Computed values

Mn4Fe2SiGe5 (Immm, no. 71); PBEsol; V/N 14.1 Å³/atom
Ga5As4Sb (I-4, no. 82); PET-OMat-S (machine-learned potential); V/N 25.0 Å³/atom
Cd5HgS4Se2 (C2, no. 5); PET-OMat-S+D3(BJ) (machine-learned potential); V/N 22.9 Å³/atom
WNbSi (Pmmn, no. 59); PET-MAD-S 1.6 (machine-learned potential) (remark: doubtful: it relaxed to a cell whose proportions differ from the given one's by over 8%); V/N 15.6 Å³/atom
Re (Pm-3n, no. 223); TM; V/N 14.8 Å³/atom; vs measured: Re (P63/mmc): volume 14.71 Å³/atom (diffraction)
V10InGa (C2/m, no. 12), (100) in-plane biaxial strain of -1%; r2SCAN; V/N 13.8 Å³/atom
CdIn4Sb4Se (R3m, no. 160); PBEsol; V/N 33.4 Å³/atom
cubic perovskite BaTiO3; HSE06; V/N 12.6 Å³/atom; vs measured: volume 12.86 Å³/atom (diffraction)
RhCu (I41/amd); PBEsol; V/N 12.5 Å³/atom
Zn2SnTe4 (I-4, no. 82); LDA; V/N 30.2 Å³/atom
SnZr3STe7 (P3m1, no. 156), (0001) in-plane biaxial strain of -1.2%; rVV10; V/N 30.6 Å³/atom
SrAuCuGe2 (I-4m2, no. 119), (001) in-plane biaxial strain of +1.5%; PBEsol; V/N 19.8 Å³/atom
PdNiGe (P4/nmm, no. 129); SevenNet-l3i5 (machine-learned potential); V/N 13.9 Å³/atom
W3Zn2CdIn6 (Fmmm, no. 69); HSE06; V/N 18.4 Å³/atom
Ga4Cd (C2/m, no. 12); BLYP (remark: doubtful: it relaxed to a cell whose proportions differ from the given one's by over 8%); V/N 24.3 Å³/atom
YAgTe2 (P2/m, no. 10); MACE-MPA-0 (machine-learned potential); V/N 32.1 Å³/atom